When Bi4BrO4P (space group C2/m) is calculated with PBE+D3, the lowest zone-center optical phonon frequency (negative if imaginary) is -37.16 cm-1.
We ran GGA-PBE on DyMn2P2 (space group C2/c) and found that its E_f is -0.61 eV per atom.
When ScPS4 (scandium thiophosphate) (space group I-4) is calculated with optB88-vdW, the average electron effective mass is 2.39 mₑ.
When Cu12SbSn3 (space group Pmm2) (biaxial ε∥ = +1.5%, (001) plane) is calculated with GGA-PBE, the density of states within about 0.4 eV of the Fermi energy is 0.254 states/eV per atom and the average in-plane normal stress (+ tensile, − compressive) is 1.476 GPa.
When PbHfO3 (lead hafnium oxide) (space group P4mm) is calculated with GGA-PBEsol (remark: doubtful: it includes the strain energy of another functional's geometry), the relative energy vs. the Pm-3m polymorph is -16.89 meV/atom.
When LiNaO (space group P4/nmm) (-0.8% biaxial strain in the (001) plane) is calculated with MACE-MPA-0+D3(BJ) (machine-learned potential), the strain energy Es is 0.508 meV/atom and the average in-plane normal stress (+ tensile, − compressive) is -1.069 GPa.
We ran r²SCAN+rVV10 on B2S3 (space group R-3c) and found that its average electron effective mass is 0.38 mₑ.
When BiTe (bismuth monotelluride) (space group P-3m1) ((0001) in-plane biaxial strain of -1.5%, no out-of-plane cell relaxation) is calculated with PET-OMat-S+D3(BJ) (machine-learned potential), the strain energy Es is 4.552 meV/atom and the average in-plane normal stress (+ tensile, − compressive) is -1.427 GPa.
We ran r²SCAN on rhombohedral bismuth iron oxide (remark: not the ground state) and found that its computed electronic band gap is 0.23 eV.
When HgMgSe2 (space group P3m1) is calculated with r²SCAN+D4, the lowest zone-center optical phonon frequency (negative if imaginary) is 32.45 cm-1.
When RbPbI2Br (space group Pmmm) (at 1.5 GPa, started as P21/m) is calculated with LDA (remark: doubtful: it includes the strain energy of another functional's geometry), the enthalpy relative to the Pmmm phase is -0.140 meV/atom.
We ran PBE+U on MnO5Se2 (space group C2/c) and found that its mean atomic volume is 15.2 Å^3/atom. Experiment gives MnO5Se2 (Pbcn) a volume of 14.21 Å³/atom (diffraction).